| Formula | Symmetry | System | Method | Remark | Top optical phonon [cm⁻¹] | experiment |
|---|---|---|---|---|---|---|
| BN | F-43m | -0.5% uniaxial strain along [111] | r2SCAN | without LO-TO splitting | 1057 | unstrained BN (zinc blende (cubic), F-43m): highest zone-centre phonon 1056 cm⁻¹ (Raman scattering) |